First-principles data

At the PBEsol level, La4Y3AlO12 in P-1 shows a cell volume per atom of 14.0 A^3/atom. Experimentally, unstrained Cs2AgBiCl6 (Fm-3m) has a volume of 31.43 Å³/atom (293 K, diffraction). At the r2SCAN level, Cs2AgBiCl6 double perovskite in Fm-3m (-0.75% biaxial strain in the (001) plane) shows a cell volume per atom of 31.3 A^3/atom. In the lab, unstrained AgAlO2 (P63/mmc) shows a volume of 11.09 Å³/atom (diffraction). According to SevenNet-l3i5 (machine-learned potential), 3R-silver aluminium oxide (under uniaxial strain of +0.75% in the [11-20] direction) has a cell volume per atom of 11.5 A^3/atom. According to r2SCAN, Hf3TiBi2As2 in P3m1, trigonal has a cell volume per atom of 21.8 A^3/atom.